Simulation summary

LaPS3 (Pna21)
functional: HSE06 hybrid DFT
remark: relaxed again to a b axis 11% longer than its try's
B (HSE06): 49.8 GPa
elastic shear modulus μ at the HSE06 level: 24 GPa
HSE06 Young's modulus: 62 GPa

SnTi2O6 (P-31m)
functional: HSE06 hybrid DFT
B (HSE06): 228 GPa
elastic shear modulus μ at the HSE06 level: 121 GPa
HSE06 Young's modulus: 309 GPa

Cd3BeS4 (I-42m)
functional: HSE06 hybrid DFT
B (HSE06): 67.5 GPa
elastic shear modulus μ at the HSE06 level: 26 GPa
HSE06 Young's modulus: 70 GPa

ScBa2SbO6 (Fm-3m)
functional: HSE06 hybrid DFT
B (HSE06): 154.6 GPa
elastic shear modulus μ at the HSE06 level: 100 GPa
HSE06 Young's modulus: 247 GPa

RuCoO4 (Cmmm)
functional: HSE06 hybrid DFT
B (HSE06): 278 GPa
elastic shear modulus μ at the HSE06 level: 145.3 GPa
HSE06 Young's modulus: 371 GPa

Hf3Sr4O10 (I4/mmm)
functional: HSE06 hybrid DFT
B (HSE06): 152.1 GPa
elastic shear modulus μ at the HSE06 level: 91 GPa
HSE06 Young's modulus: 227 GPa

Cu3Tm2KSe5 (Cmcm)
functional: HSE06 hybrid DFT
B (HSE06): 47 GPa
elastic shear modulus μ at the HSE06 level: 28 GPa
HSE06 Young's modulus: 71 GPa

AlGeO3 (P-31m)
functional: HSE06 hybrid DFT
B (HSE06): 148 GPa
elastic shear modulus μ at the HSE06 level: 78 GPa
HSE06 Young's modulus: 200 GPa

AlCdAgTe3 (C2221)
functional: HSE06 hybrid DFT
B (HSE06): 42.9 GPa
elastic shear modulus μ at the HSE06 level: 17 GPa
HSE06 Young's modulus: 44 GPa

SnGa4Sb2Te (I-42m)
functional: HSE06 hybrid DFT
B (HSE06): 48.6 GPa
elastic shear modulus μ at the HSE06 level: 31 GPa
HSE06 Young's modulus: 77 GPa

AgIn2AsTe2 (I-4m2)
functional: HSE06 hybrid DFT
B (HSE06): 45.5 GPa
elastic shear modulus μ at the HSE06 level: 18 GPa
HSE06 Young's modulus: 48 GPa

NaGaS2O8 (C2/m)
functional: HSE06 hybrid DFT
B (HSE06): 42 GPa
elastic shear modulus μ at the HSE06 level: 30 GPa
HSE06 Young's modulus: 72 GPa

AgCuZnGeTe4 (I-4)
functional: HSE06 hybrid DFT
B (HSE06): 47 GPa
elastic shear modulus μ at the HSE06 level: 21 GPa
HSE06 Young's modulus: 55 GPa

InAg2BO4 (I-4)
functional: HSE06 hybrid DFT
B (HSE06): 127 GPa
elastic shear modulus μ at the HSE06 level: 23 GPa
HSE06 Young's modulus: 64 GPa

Ni2Te3O8 (C2/c)
functional: HSE06 hybrid DFT
B (HSE06): 53 GPa
elastic shear modulus μ at the HSE06 level: 35 GPa
HSE06 Young's modulus: 87 GPa

kesterite-type ZnCu2SiTe4
functional: HSE06+D3
B (HSE06): 62 GPa
elastic shear modulus μ at the HSE06 level: 28 GPa
HSE06 Young's modulus: 72 GPa
mean sound speed: 2.405 km s⁻¹
G_min: 17.0 GPa

VNiO4 (C2/m)
functional: HSE06 hybrid DFT
B (HSE06): 131 GPa
elastic shear modulus μ at the HSE06 level: 66 GPa
HSE06 Young's modulus: 170 GPa

Ba2ZnP2O8 (C2/m)
functional: HSE06 hybrid DFT
B (HSE06): 63.3 GPa
elastic shear modulus μ at the HSE06 level: 23 GPa
HSE06 Young's modulus: 62 GPa

copper silver sulfide (AgCuS) (Cmcm)
functional: HSE06 hybrid DFT
remark: relaxed again to a volume 8% larger than its try's
B (HSE06): 40.6 GPa
elastic shear modulus μ at the HSE06 level: 15 GPa
HSE06 Young's modulus: 39 GPa

GdLaO2 (R-3m)
functional: HSE06 hybrid DFT
B (HSE06): 116 GPa
elastic shear modulus μ at the HSE06 level: 83 GPa
HSE06 Young's modulus: 201 GPa

cubic GeTe (Fm-3m)
functional: HSE06 hybrid DFT
B (HSE06): 55 GPa
elastic shear modulus μ at the HSE06 level: 48 GPa
HSE06 Young's modulus: 111 GPa
experiment: GeTe (R3m): bulk modulus = 49.9 GPa, shear modulus = 23.4 GPa (ultrasonic pulse-echo time of flight), Young's modulus = 50.9 GPa (resonant ultrasound spectroscopy at room temperature)

Be2ZnTe3 (Imm2)
functional: HSE06+D3
B (HSE06): 63 GPa
elastic shear modulus μ at the HSE06 level: 38 GPa
HSE06 Young's modulus: 94 GPa
B/G: 1.66
G_min: 25.5 GPa

V4O7 (P-1)
functional: HSE06 hybrid DFT
B (HSE06): 222.9 GPa
elastic shear modulus μ at the HSE06 level: 99 GPa
HSE06 Young's modulus: 259 GPa

CaMgO2 (Pmmn)
functional: HSE06 hybrid DFT
B (HSE06): 134.1 GPa
elastic shear modulus μ at the HSE06 level: 90 GPa
HSE06 Young's modulus: 221 GPa